Simulation summary

Q: What does AM05 give for Co3NiSi8 in I4/mmm?
A: The density of states within about 0.4 eV of the Fermi level is 0.269 states/eV per atom.

Task: estimate the r2SCAN result for Nb3S4 in P6_3/m, hexagonal.
Answer: density of states within about 0.4 eV of the Fermi level 0.423 states/eV per atom

Task: estimate the r2SCAN+rVV10 result for a Pt_Ni center in PdNiGeSi in P2_1, monoclinic (on 1 of 8 sublattice sites).
Answer: density of states within about 0.4 eV of the Fermi level 0.316 states/eV per atom

Q: What does LDA give for TaNb2C3 in Immm (under +2% of biaxial strain in the (001) plane ({110} on the underlying cubic axes))?
A: The density of states within about 0.4 eV of the Fermi level is 0.353 states/eV per atom.

Q: What does PBE give for ZrPtGe2 in Pmn2_1, orthorhombic?
A: The density of states within about 0.4 eV of the Fermi level is 0.408 states/eV per atom.

Task: estimate the PBEsol result for TaNbVN3 in P-6, hexagonal (remark: doubtful).
Answer: density of states within about 0.4 eV of the Fermi level 0.205 states/eV per atom

Task: estimate the RPBE result for Ge substituting for As in Nb2AsP in Imm2 (20% Ge) (remark: doubtful).
Answer: density of states within about 0.4 eV of the Fermi level 0.347 states/eV per atom

Q: What does LDA+SOC give for an In_Cd center in CdO in Fm-3m, cubic (25% In-doped)?
A: The density of states within about 0.4 eV of the Fermi level is 0.127 states/eV per atom.

Task: estimate the LAK result for TiCo2Al in P4/mmm (remark: doubtful).
Answer: density of states within about 0.4 eV of the Fermi level 0.286 states/eV per atom, spin polarisation near the Fermi level 81.85 % and largest spin moment on one atom 1.031 μB
When TiCo2Al (Fm-3m) is measured, the ordered moment is 0.35 μB (for Co).

Q: What does PBEsol give for a S_Te center in NiTeSe in P3m1, trigonal (on 1 of 9 sublattice sites)?
A: The density of states within about 0.4 eV of the Fermi level is 0.483 states/eV per atom.

Q: What does LDA give for orthorhombic NiGe (010) in Pnma, orthorhombic (t_film = 5.2 Å)?
A: The density of states within about 0.4 eV of the Fermi level is 0.546 states/eV per atom.

Task: estimate the PBE+U result for Ti2WVO8 in Cm, monoclinic.
Answer: density of states within about 0.4 eV of the Fermi level 0.198 states/eV per atom, spin polarisation near the Fermi level 5.06 % and largest spin moment on one atom 1.842 μB